DFT results

Calculations on P substituting for S in MgCd3S4 (space group P-43m) (1 in 16) with GGA-PBE yield an a of 5.875 angstrom, an average bond length at the dopant site (4 nearest neighbors) of 2.521 angstrom and a lattice volume change on a per-atom basis of 0.260 %. Calculations on R-phase BFO with GGA-PBE (remark: not the ground state) yield an a of 5.570 angstrom, a c-axis lattice parameter of 13.87 angstrom, a ρ of 8.361 g cm⁻³, a mean NN distance of 2.060 angstrom and an average distance between Fe and its 6 nearest neighbours of 2.023 angstrom. Experimentally, it has a = 5.579, c = 13.869 Å (rhombohedrally distorted perovskite, hexagonal setting, X-ray diffraction) and a density of 8.331 g/cm³ (perovskite, from unit-cell volume). Calculations on Ga substituting for Si (next to 2 Ge and 2 Si) in GeSi5 (space group Imm2) (1 in 25) with GGA-PBE yield an a of 3.897 angstrom, a cell parameter along the b axis of 11.69 angstrom, a c-axis lattice parameter of 5.534 angstrom, an average bond length at the dopant site (4 nearest neighbors) of 2.428 angstrom and a lattice volume change on a per-atom basis of 0.472 %. Calculations on CoPt2Ni (space group Pmmm) with GGA-PBE yield an a of 2.703 angstrom, a cell parameter along the b axis of 3.673 angstrom, a c-axis lattice parameter of 5.411 angstrom, a ρ of 15.70 g cm⁻³, a mean NN distance of 2.651 angstrom and a shortest interatomic distance d_min of 2.650 angstrom. With rev-vdW-DF2, we obtain for TiCrCl6 (space group R3) an a of 6.084 angstrom, a c-axis lattice parameter of 17.17 angstrom, a ρ of 2.830 g cm⁻³, a mean NN distance of 2.370 angstrom and a mean interlayer d-spacing of 5.722 angstrom. With GGA-PBE, we obtain for Ge3Si3N8 (space group Pm) an a of 7.871 angstrom, a cell parameter along the b axis of 3.017 angstrom and a c-axis lattice parameter of 7.902 angstrom. Calculations on a Ga-for-Al substitution (GaAl) (site 2 of 2) in ScInAl2O6 (space group R3) (1/8 substitution) with GGA-PBEsol yield an a of 5.125 angstrom, a c-axis lattice parameter of 13.33 angstrom, an average bond length at the dopant site (6 nearest neighbors) of 1.993 angstrom and a lattice volume change on a per-atom basis of 1.148 %. With r²SCAN+D3(BJ), we obtain for TiSnS2Se2 (space group P3m1) an a of 3.623 angstrom and a c-axis lattice parameter of 12.04 angstrom. Calculations on a P-for-Te substitution (PTe) (site 3 of 4) in Cd5SeTe4 (space group Cm) (1/12 substitution) with GGA-PBE yield an a of 15.23 angstrom, a cell parameter along the b axis of 4.577 angstrom, a c-axis lattice parameter of 11.22 angstrom, an average bond length at the dopant site (4 nearest neighbors) of 2.530 angstrom and a lattice volume change on a per-atom basis of -2.341 %. Calculations on L12 AuAg3 (space group Pm-3m) with GGA-PBEsol yield an a of 4.055 angstrom, a ρ of 12.97 g cm⁻³, a mean NN distance of 2.867 angstrom and a shortest interatomic distance d_min of 2.867 angstrom. Calculations on an In-for-Mg substitution (InMg) in MgSnAs2 (space group R3m) (with 14.3% indium) with GGA-PBEsol yield an a of 4.311 angstrom, a c-axis lattice parameter of 20.76 angstrom, an average bond length at the dopant site (4 nearest neighbors) of 2.627 angstrom and a lattice volume change on a per-atom basis of 0.953 %. With GGA-PBE, we obtain for Cs2AgF4 (space group I4/mmm) an a of 4.540 angstrom, a c-axis lattice parameter of 14.81 angstrom, a ρ of 4.891 g cm⁻³, a mean NN distance of 2.470 angstrom and a shortest interatomic distance d_min of 2.214 angstrom. Experiment gives Cs2AgF4 (I4/mmm) a = 4.59, c = 14.213 Å (295 K, neutron powder diffraction).